Computed values

nickel diselenide (space group C2/m, no. 12), +3.6% biaxial strain in the (001) plane
functional: DFT (PBEsol)
density of states within about 0.2 eV of the Fermi energy: 0.548 states/eV per atom
E(ε) − E(0): 21.77 meV per atom
average of the two in-plane principal stresses (tension taken as positive): 5.412 GPa

γ-Nb<sub>4</sub>N<sub>3</sub> (space group I4/mmm, no. 139), -1.5% uniaxial strain along [110]
functional: DFT (PBEsol)
density of states within about 0.2 eV of the Fermi energy: 0.403 states/eV per atom
E(ε) − E(0): 3.037 meV per atom
uniaxial stress (+ tensile, − compressive): -5.637 GPa

Au4Zn2Al (space group I4/mmm), +2.4% biaxial strain in the (001) plane
functional: DFT-LDA
density of states within about 0.2 eV of the Fermi energy: 0.302 states/eV per atom

HfTa<sub>3</sub>Mo<sub>4</sub> (space group P4/mmm, no. 123)
functional: SG4
density of states within about 0.2 eV of the Fermi energy: 0.927 states/eV per atom

TaCoPtAl<sub>5</sub> (space group Pmm2, no. 25), on the lattice of TaCoNiAl5
functional: r2SCAN meta-GGA
density of states within about 0.2 eV of the Fermi energy: 0.353 states/eV per atom
isotropic shear modulus μ (Hill approximation): 99.38 GPa
Young's modulus E in the Hill approximation: 253.8 GPa
Poisson's ratio (Hill): 0.277
polycrystalline longitudinal sound velocity: 6.129 km s⁻¹
transverse wave speed c<sub>T</sub> in a polycrystalline solid: 3.405 km s⁻¹

NbRu<sub>2</sub>Li (space group Fm-3m, no. 225), on the lattice of NbRu2Zn
functional: r2SCAN-L
density of states within about 0.2 eV of the Fermi energy: 0.883 states/eV per atom
avg. Fermi velocity v<sub>F</sub>: 3.650 10⁵ m/s

ZnAuSb (space group P6<sub>3</sub>mc, no. 186)
functional: rMS-RPBEl
density of states within about 0.2 eV of the Fermi energy: 0.377 states/eV per atom

Ti<sub>3</sub>CrN<sub>4</sub> (space group R-3m, no. 166)
functional: rMS-RPBEl
density of states within about 0.2 eV of the Fermi energy: 0.328 states/eV per atom
spin polarisation in the vicinity of the Fermi level: -21.46 %
maximum local spin moment: 2.398 Bohr magnetons

Fe<sub>3</sub>Co<sub>3</sub>Ni (space group I4mm, no. 107), +1.2% biaxial strain in the (110) plane
functional: r2SCAN meta-GGA
density of states within about 0.2 eV of the Fermi energy: 0.646 states/eV per atom
spin polarisation in the vicinity of the Fermi level: -60.93 %
maximum local spin moment: 2.915 Bohr magnetons
E(ε) − E(0): 0.623 meV per atom
average of the two in-plane principal stresses (tension taken as positive): 0.855 GPa

Hf4Al3 (space group P6/mmm), +3% biaxial strain in the (0001) plane
functional: r2SCAN meta-GGA
density of states within about 0.2 eV of the Fermi energy: 0.365 states/eV per atom
E(ε) − E(0): 28.98 meV per atom
average of the two in-plane principal stresses (tension taken as positive): 7.735 GPa

Sc<sub>2</sub>NbAs<sub>3</sub> (space group I4/mmm, no. 139)
functional: r2SCAN meta-GGA
density of states within about 0.2 eV of the Fermi energy: 0.549 states/eV per atom

Fe<sub>2</sub>ZrGe<sub>2</sub> (space group I4/mmm, no. 139)
functional: DFT (PBEsol)
remark: doubtful
density of states within about 0.2 eV of the Fermi energy: 1.023 states/eV per atom
maximum local spin moment: 1.002 Bohr magnetons

RuGa (space group Immm, no. 71)
functional: r2SCAN+SOC
density of states within about 0.2 eV of the Fermi energy: 0.681 states/eV per atom
avg. Fermi velocity v<sub>F</sub>: 4.490 10⁵ m/s

Ta<sub>4</sub>Ti<sub>5</sub> (space group I4/mmm, no. 139)
functional: SG4
density of states within about 0.2 eV of the Fermi energy: 1.891 states/eV per atom

Re<sub>4</sub>Fe<sub>2</sub>PtNi<sub>3</sub> (space group P4mm, no. 99)
functional: r2SCAN meta-GGA
density of states within about 0.2 eV of the Fermi energy: 0.835 states/eV per atom
spin polarisation in the vicinity of the Fermi level: 10.69 %
maximum local spin moment: 2.677 Bohr magnetons

RhPt<sub>3</sub> (space group Pm-3m, no. 221)
functional: HSE06 hybrid DFT
density of states within about 0.2 eV of the Fermi energy: 1.365 states/eV per atom
avg. Fermi velocity v<sub>F</sub>: 3.868 10⁵ m/s

Pt<sub>2</sub>Sn<sub>3</sub> (space group P2<sub>1</sub>/m, no. 11), -1.5% biaxial strain in the (010) plane
functional: BEEF-vdW
density of states within about 0.2 eV of the Fermi energy: 0.416 states/eV per atom
E(ε) − E(0): 2.164 meV per atom
average of the two in-plane principal stresses (tension taken as positive): -0.815 GPa

Sr<sub>2</sub>Pd<sub>2</sub>SiGe<sub>5</sub> (space group Amm2, no. 38)
functional: DFT (PBEsol)
density of states within about 0.2 eV of the Fermi energy: 0.348 states/eV per atom

TaRuNi<sub>4</sub> (space group F-43m, no. 216)
functional: LAK
density of states within about 0.2 eV of the Fermi energy: 0.972 states/eV per atom
spin polarisation in the vicinity of the Fermi level: -42.21 %
maximum local spin moment: 0.953 Bohr magnetons

ScFeC<sub>2</sub> (space group Amm2, no. 38), +1.6% biaxial strain in the (001) plane
functional: r2SCAN meta-GGA
density of states within about 0.2 eV of the Fermi energy: 0.467 states/eV per atom
avg. Fermi velocity v<sub>F</sub>: 2.629 10⁵ m/s
spin polarisation in the vicinity of the Fermi level: -48.61 %
maximum local spin moment: 1.717 Bohr magnetons

Mg<sub>2</sub>TiVIr<sub>2</sub>Zn<sub>2</sub> (space group P-4m2, no. 115)
functional: LDA (VWN)
density of states within about 0.2 eV of the Fermi energy: 0.714 states/eV per atom

Co7Sn (space group Fm-3m), on the lattice of Pd7Sn
functional: DFT (PBEsol)
density of states within about 0.2 eV of the Fermi energy: 1.906 states/eV per atom
spin polarisation in the vicinity of the Fermi level: -75.79 %
maximum local spin moment: 1.936 Bohr magnetons

ZrAu<sub>2</sub>Al (space group P6<sub>3</sub>/mmc, no. 194), -1.6% biaxial strain in the (0001) plane
functional: LAK
density of states within about 0.2 eV of the Fermi energy: 0.530 states/eV per atom

Ti<sub>4</sub>MnCu<sub>3</sub> (space group P4/mmm, no. 123)
functional: r2SCAN meta-GGA
density of states within about 0.2 eV of the Fermi energy: 0.700 states/eV per atom
spin polarisation in the vicinity of the Fermi level: 2.92 %
maximum local spin moment: 0.821 Bohr magnetons

ScPdCu<sub>3</sub>Ni (space group R3m, no. 160), +1% biaxial strain in the (0001) plane
functional: r2SCAN meta-GGA
density of states within about 0.2 eV of the Fermi energy: 0.430 states/eV per atom
E(ε) − E(0): 2.095 meV per atom
average of the two in-plane principal stresses (tension taken as positive): 2.510 GPa

L10 NiPt (space group P4/mmm, no. 123), +3% shear strain between [001] and [100]
functional: HSE06 hybrid DFT
remark: doubtful: the cells may be in different spin or electronic states, so their differences needn't come from the stated change
density of states within about 0.2 eV of the Fermi energy: 0.383 states/eV per atom
spin polarisation in the vicinity of the Fermi level: -42.60 %
maximum local spin moment: 1.378 Bohr magnetons
E(ε) − E(0): -10.07 meV per atom
shear component of the stress tensor: 3.763 GPa
experiment: unstrained Ni0.5Pt0.5 (alloy, Fm-3m): ordered moment = 0.28 μB (for Ni, magnetic diffuse neutron scattering)

MoRh<sub>6</sub>Ga (space group P4/mmm, no. 123), +2.4% uniaxial strain along [100]
functional: DFT-LDA
density of states within about 0.2 eV of the Fermi energy: 0.717 states/eV per atom

Hg2CuTi-type Ti<sub>2</sub>FeGa
functional: SCAN
density of states within about 0.2 eV of the Fermi energy: 1.639 states/eV per atom
avg. Fermi velocity v<sub>F</sub>: 1.572 10⁵ m/s

Ti<sub>2</sub>Co<sub>3</sub>Al (space group R-3m, no. 166)
functional: WC
density of states within about 0.2 eV of the Fermi energy: 0.930 states/eV per atom

Ti2IrSi2 (space group P4/mbm)
functional: TM
density of states within about 0.2 eV of the Fermi energy: 0.504 states/eV per atom

LaZrPd<sub>6</sub> (space group P4/mmm, no. 123), +1.5% uniaxial strain along [100]
functional: WC
density of states within about 0.2 eV of the Fermi energy: 0.189 states/eV per atom

Mg<sub>2</sub>SnHg<sub>2</sub>S<sub>5</sub> (space group R3m, no. 160)
functional: WC
density of states within about 0.2 eV of the Fermi energy: 0.136 states/eV per atom